Calculated properties

Co3CuNi3 (P2/m, #10) was studied in r2SCAN meta-GGA, where its E_hull (compound itself excluded from the hull) equals 16 meV per atom and its electronic DOS g(EF) equals 0.66 per eV per atom.
InGe2 (P-3m1) was studied in r2SCAN meta-GGA, where its E_f equals 0.01 eV per atom.
BaBi2CdIn (R-3m, #166) was studied in r²SCAN+rVV10, where its shear modulus μ equals 16 GPa and its E equals 42 GPa.
copper chromite (Pnma, #62) was studied in r²SCAN+U, where its calculated direct band gap equals 0.83 eV.
Within r²SCAN+U, MnFe3Rh4O12 (P-6m2) is found to have a D_calc of 6.39 g/cc and an E_hull (compound itself excluded from the hull) of 53 meV per atom.
Within HSE06 hybrid DFT, Cu2Eu3Se4 (P-1, #2) (remark: the magnetic order is undecided) is found to have a maximum atomic magnetic moment μ_max of 6.88 Bohr magnetons, a volume magnetization μ0M of 0.69 T and a ferromagnetic stabilization energy relative to the lowest competing magnetic order of -3 meV per magnetic atom.
Mn2S5Sc2 (P2_1, #4) was studied in r²SCAN+rVV10, where its V/N equals 19.0 Å^3/atom.
V33Cr3B16As6 (I4) was studied in r2SCAN meta-GGA, where its total magnetic moment per atom equals 0.00 μ_B/atom.
Within r²SCAN+rVV10, ThZr2Se3S3 (P31m) is found to have an E_f of -1.77 eV per atom.
CoNi5Si3 (Pnma, #62) was studied in r2SCAN meta-GGA, where its shear modulus μ equals 83.6 GPa and its E equals 222 GPa.
Within r²SCAN+rVV10, Cu3In2Sb4 (Pbca, #61) is found to have a V/N of 22.1 Å^3/atom.
the GdLa4O7(01-12) surface (R-3m, #166) was studied in r2SCAN meta-GGA, where its work function φ equals 2.56 eV.
Within r²SCAN+rVV10, HfGeF8 (C2/c) is found to have an E_f of -3.30 eV per atom.
Within r²SCAN+U, Co2GeO5 (C2/m, #12) is found to have an E_f of -1.30 eV per atom.
FeMn3 (Immm, #71) was studied in r2SCAN meta-GGA, where its electronic DOS g(EF) equals 0.75 per eV per atom.
Within r2SCAN meta-GGA, Fe3Ga2Mn6SiTi6 (C2/m, #12) is found to have a total magnetic moment per atom of 0.79 μ_B/atom.
FeNbTe2 (Pmna, #53) (double counting: fixed, kelvin: 600) was studied in PBEsol+DMFT at 600 K with a fixed double counting, paramagnetic, where its Eg (DMFT, paramagnetic) equals 0.0 eV, its correlation-induced mass enhancement calculated with DMFT equals 2.60, its DMFT Sommerfeld coefficient Cel/T per formula unit equals 38.4 mJ/(mol K²), its largest long-time local moment (z component, paramagnetic DMFT) equals 1.50 Bohr magnetons and its maximum DMFT instantaneous local moment √⟨m_z²⟩ equals 2.18 Bohr magnetons.
Within r²SCAN+rVV10, Ti3AlP4 (P-3m1) is found to have a D_calc of 3.89 g/cc, an E_coh per atom of 5.16 eV per atom and an electronic DOS g(EF) of 0.477 per eV per atom.
Within r2SCAN meta-GGA, germanium nitride (P2_1/c, #14) is found to have a D_calc of 6.30 g/cc and an E_coh per atom of 4.34 eV per atom. In experiments on Ge3N4 (hexagonal), the density is 5.25 g/cm³ (powder, 298 K).
In2Te5V2 (P3m1, #156) was studied in r²SCAN+rVV10, where its E_f equals -0.43 eV per atom.
Within r2SCAN meta-GGA, Be4N4Si (P2/m, #10) is found to have a V/N of 7.2 Å^3/atom.
Within Boltzmann equation in r²SCAN, CFe3Nb3 (Fd-3m, #227) (temperature: 300) (remark: without scattering by electrons or spins; metallic, and in good metals electrons carry most of the heat; the lattice part leaves out scattering by electrons, so may be too high) is found to have a lattice thermal conductivity (κxx + κyy + κzz)/3 at 300 K (r2SCAN, BTE) of 16.70 W/m-K, a r2SCAN BTE phonon thermal conductivity κph in the direction of poorest heat conduction at 300 K of 16.70 W/m-K and an anisotropy factor κ_lat(max)/κ_lat(min) at T = 300 K from the BTE with the r2SCAN meta-GGA of 1.00.
Within r²SCAN+U, FeInO3 (P6_3/mmc, #194) is found to have a shear modulus μ of 72 GPa and an E of 190 GPa.
BaMnO2 (Pnma) was studied in PBEsol+DMFT at 600 K, paramagnetic, where its maximum DMFT instantaneous local moment √⟨m_z²⟩ equals 4.75 Bohr magnetons, its largest long-time local moment (z component, paramagnetic DMFT) equals 4.72 Bohr magnetons and its DMFT band gap in the paramagnetic phase equals 1.9 eV.
Within r²SCAN+U, GeLa2O6Sr (Pna2_1, #33) (without spin polarization) is found to have a calculated band-gap energy of 4.20 eV.
Within r²SCAN+U, CoF3 (C2/c) is found to have a V/N of 14.1 Å^3/atom. In experiments on CoF3 (R-3c), the volume is 12.09 Å³/atom (diffraction).
Within the RPA on formation and cohesion (on r²SCAN's orbitals), half-Heusler YNiBi (F-43m) is found to have a random-phase-approximation (RPA) formation energy of -0.82 eV per atom and a cohesive energy in the random-phase approximation of 4.50 eV per atom.
Sr2CuSbO6 (I4/m) was studied in r²SCAN+U, where its D_calc equals 6.20 g/cc and its E_hull (compound itself excluded from the hull) equals 56 meV per atom.
Within r2SCAN meta-GGA, Nb2MnCoSi2 (Pmc21) is found to have a V/N of 13.8 Å^3/atom.
AsPt16Si15 (Pm, #6) was studied in r2SCAN meta-GGA, where its E_f equals -0.65 eV per atom.
boron nitride (P6_3/mmc, #194) was studied in r2SCAN meta-GGA, where its V/N equals 9.3 Å^3/atom. In experiments on it, the volume is 9.04 Å³/atom (diffraction).
InIrO5Ti (Pmc2_1, #26) was studied in r²SCAN+U, where its E_f equals -2.02 eV per atom.